C16H24Cl4CuN2 (C2): calculated and measured properties

Band gap. In the lab it is 2.53 eV (optical gap, ligand-to-metal charge-transfer edge). Calculations give 2.97 eV with HSE06+D3, 2.96 eV with hybrid DFT (HSE06), 1.29 eV with r2SCAN+rVV10, 2.54 eV with PBEsol+DMFT, 0.61 eV with N12, 1.30 eV with r2SCAN+D3(BJ), 0.73 eV with rVV10, 0.90 eV with DFT (LDA), 0.65 eV with PBEsol+SOC, 1.31 eV with DFT (r2SCAN) and 2.07 eV with TPSSh.

Volume. Experiment gives 11.25 Å³/atom (293 K, diffraction) and 11.23 Å³/atom (293 K, diffraction). Calculations give 10.44 Å³/atom with r2SCAN+rVV10, 10.51 Å³/atom with r2SCAN+D3(BJ), 10.56 Å³/atom with rVV10 and 10.78 Å³/atom with HSE06+D3.